DFT results

r2SCAN meta-GGA predicts that Sr2CoVAsO3 (P4/nmm) has a volume of 15 Å^3/atom.
r2SCAN meta-GGA predicts that La2Sc2O (P4/mmm) has a volume of 24 Å^3/atom.
HSE06+D3 predicts that Cd₇Zn₂(OH)Se₂S₆Cl (P2₁/m) has a volume of 22 Å^3/atom.
r2SCAN meta-GGA predicts that KLiZnGeP4 (I-4) has a volume of 23 Å^3/atom.
r2SCAN+rVV10 predicts that Li3HfSnN3 (P3m1) has a volume of 12 Å^3/atom.
In experiments on CoPt (P4/mmm), the volume is 13.34 Å³/atom (diffraction). r2SCAN meta-GGA gives CoPt (P4/nmm) a volume of 13 Å^3/atom.
r2SCAN meta-GGA predicts that Ta3NbNi2 (Fmm2) has a volume of 15 Å^3/atom.
r2SCAN+U gives Ce₆Cu₂ZrO₁₆ (Fddd) a volume of 13 Å^3/atom.
HSE06 hybrid DFT predicts that Rh6In3BiS4 (P2/m) has a volume of 18 Å^3/atom.
When Tl2S (R3) is measured, the volume is 28.91 Å³/atom (diffraction). r2SCAN+rVV10 predicts that Tl₂S (P6₃/mmc) has a volume of 30 Å^3/atom.
When CaB2O4 (Pbcn) is measured, the volume is 10.98 Å³/atom (diffraction). r2SCAN meta-GGA gives CaB2O4 (Pbcn) a volume of 11 Å^3/atom.
In the lab, BaZn2As2 (Pnma) shows a volume of 23.19 Å³/atom (diffraction). r2SCAN meta-GGA gives alpha-BaZn₂As₂ (Pnma) a volume of 23 Å^3/atom.
r2SCAN meta-GGA gives CaY₂Be₂P₄ON₁₀ (Pc) a volume of 11 Å^3/atom.
HSE06 hybrid DFT predicts that SmZnAsO (R-3m) has a volume of 18 Å^3/atom.
rev-vdW-DF2 predicts that MgSiSeS2 (Cmc21) has a volume of 22 Å^3/atom.
r2SCAN meta-GGA predicts that VFe₃Co₄ (Im3̄m) has a volume of 12 Å^3/atom.